DFT results

MACE-MPA-0 (machine-learned potential) gives TiYTa₂O₈ (space group C2, #5) a B0 of 89 GPa.
Measurements on Pd (Fm-3m) find a bulk modulus of 187 GPa (fcc, 298 K, annealed). EAM (force field) gives Pd (space group Fm-3m) a B0 of 195 GPa.
MACE-MPA-0 (machine-learned potential) gives PbZrO₂Se (space group P4/mmm, #123) a B0 of 101 GPa.
As measured, SrMnO3 (6-layer polytype, P63/mmc) has a bulk modulus of 143.7 GPa (powder, synchrotron XRD in diamond anvil cell). r2SCAN+rVV10 predicts that SrMnO₃ (space group Pm3̄m, #221) has a B0 of 204 GPa.
PET-MAD-S 1.6 (machine-learned potential) gives MgSnN₂ (space group P3m1, #156) a B0 of 125 GPa.
SevenNet-l3i5 (machine-learned potential) predicts that CoCuAl₂ (space group P4/mmm, #123) (remark: doubtful: it relaxed to a cell whose proportions differ from the given one's by over 8%) has a B0 of 152 GPa.
PET-MAD-S 1.6+D3(BJ) (machine-learned potential) predicts that In₅P₂Sb₃ (space group R3m, #160) has a B0 of 51 GPa.
DFT-PBEsol predicts that YSc₂N₃ (space group P3̄m1, #164) has a B0 of 194 GPa.
In the lab, Si (Cmcm) shows a bulk modulus of 91 GPa (powder, synchrotron X-ray diffraction in a diamond anvil cell). DFT-PBEsol predicts that open-framework Si (Si24) has a B0 of 82 GPa.
DFT (LDA) gives CdZn₂Se₃ (space group P3m1, #156) a B0 of 65 GPa.
EAM (force field) predicts that Fe₃PdPt₃Ni₅ (space group Pmmm, #47) (remark: doubtful: it relaxed to a cell whose proportions differ from the given one's by over 8%) has a B0 of 177 GPa.
PET-OMAD-S (machine-learned potential) gives Ga2Al3P4As (space group R3m) a B0 of 78 GPa.
DFT-PBE gives PbCd₂SSe₂ (space group P3̄m1, #164) a B0 of 58 GPa.
When W (Im-3m) is measured, the bulk modulus is 310 GPa (bcc). optB86b-vdW predicts that α-W has a B0 of 322 GPa.
PET-OMat-S (machine-learned potential) predicts that IrWO₅ (space group Amm2, #38) has a B0 of 192 GPa.
SevenNet-l3i5 (machine-learned potential) predicts that Sr₃CoFe₂O₆ (space group P4/mmm, #123) has a B0 of 94 GPa.
MACE-MPA-0 (machine-learned potential) predicts that HfMoN₂ (space group P3̄m1, #164) has a B0 of 260 GPa.
PET-MAD-S 1.6+D3(BJ) (machine-learned potential) gives KAlF4 (space group I-4m2) a B0 of 29 GPa.
PET-OMAD-S (machine-learned potential) gives GaB₂As₂Sb (space group P3m1, #156) a B0 of 91 GPa.
DFT-PBE predicts that Ga₄SbAs₃ (space group P4̄3m, #215) has a B0 of 57 GPa.
PET-OMat-S (machine-learned potential) gives Sc7InN8 (space group C2/m) a B0 of 189 GPa.
MACE-MPA-0 (machine-learned potential) predicts that CaAu₂Se₄ (space group I4₁/a, #88) has a B0 of 44 GPa.
SevenNet-l3i5 (machine-learned potential) gives Cu₂InAlO₄ (space group P3̄m1, #164) a B0 of 148 GPa.
MACE-MPA-0 (machine-learned potential) predicts that ScAl₂GaO₆ (space group R3, #146) has a B0 of 200 GPa.